Simulation summary

r2SCAN gives TaW10Mo3As (P3m1) a bulk modulus of 285 GPa.

r2SCAN predicts that Co2ScO2(BO3) (Pbam) has a bulk modulus of 172 GPa.

r2SCAN gives Hf4MoC5 (C2/m) a theoretical band gap of 0.00 eV.

r2SCAN predicts that a (10-11) slab of Ti4AlO2 (P63/mmc) has a surface energy of 1.96 J/m².

r2SCAN+rVV10 predicts that Ga2AlTe3 (C2/m) has a density of 4.91 g/cm³, an energy above competing phases of 0 meV/atom and a cohesive energy of 3.30 eV/atom.

r2SCAN gives Sc4Hf3Zr2C6N2HF (R3m) a density of 7.33 g/cm³, an energy above competing phases of 28 meV/atom, a cohesive energy of 6.97 eV/atom and a states at Fermi level of 0.09 per eV per atom.

r2SCAN+U+rVV10 gives AgV2O6 (P-1) a formation energy of -1.78 eV per atom.

r2SCAN gives AlBr (F-43m) a formation energy of 0.09 eV per atom.

HSE06 gives AgBe4SbO7 (P63mc) a theoretical band gap of 4.26 eV.

r2SCAN+rVV10 gives Tl4SrTe3 (I4/mcm) a formation energy of -0.76 eV per atom.

r2SCAN gives the (111) surface of CoAl (P213) a surface energy of 2.23 J/m².

HSE06 gives Rb2InI3F2 (P4/mmm) a theoretical least direct gap of 3.03 eV and a theoretical band gap with spin-orbit coupling of 2.70 eV.

r2SCAN+U predicts that MnTa2(P2O7)3 (P21/c) (remark: the magnetic order is undecided) has a largest atomic moment of 4.25 μB, a magnetisation of 0.14 T and a lead of parallel spins over the best other order of 0.0 meV per magnetic atom.

r2SCAN gives a (211) slab of La3BeCN2 (P4/mmm) a surface energy of 0.93 J/m².

HSE06 gives GaAlTiO5 (Pnma) a theoretical least direct gap of 5.82 eV.

HSE06+D3 gives Ge2TeI2 (R-3m) a net magnetic moment of 0.00 μB per atom.

r2SCAN predicts that RhPt4Cu2 (R-3m) (remark: the magnetic order is undecided) has a net magnetic moment of 0.14 μB per atom.

r2SCAN+rVV10 gives a (0001) slab of cesium potassium antimonide (CsK2Sb) (P-3m1) a semilocal electron affinity of 1.09 eV and a semilocal ionisation energy of 1.87 eV. As measured, CsK2Sb (Fm-3m) has an ionisation energy of 1.93 eV (film, photoemission spectral response). As measured, CsK2Sb (cubic, Fm-3m) has an electron affinity of 1.1 eV (p-type).

r2SCAN predicts that a (001) slab of NbSiSb (P4/nmm) has a surface energy of 0.88 J/m².

HSE06 predicts that Zn4Mn3Ti3O16 (R32) has a theoretical least direct gap of 3.77 eV, a density of 4.82 g/cm³ and an energy above competing phases of 10 meV/atom.

r2SCAN gives trigonal yttrium oxyfluoride a shear modulus of 70 GPa and a Young's modulus of 180 GPa.

r2SCAN predicts that Ra2CeOsO6 (Fm-3m) has a volume of 15.6 Å³ per atom.

r2SCAN predicts that gadolinium molybdate (Gd2Mo3O12) (P-421m) has a density of 4.47 g/cm³, an energy above competing phases of 10 meV/atom and a cohesive energy of 6.16 eV/atom. Experimentally, Gd2Mo3O12 (phase not stated) has a density of 4.58 g/cm³ (single crystal).

the study of adsorption in HSE06+D4 (starting from r2SCAN's structures) gives the (110) surface of LiZn2GaO4 (Pmn21) (slab: large) an adsorption energy of OH by HSE06+D4 of 1.88 eV.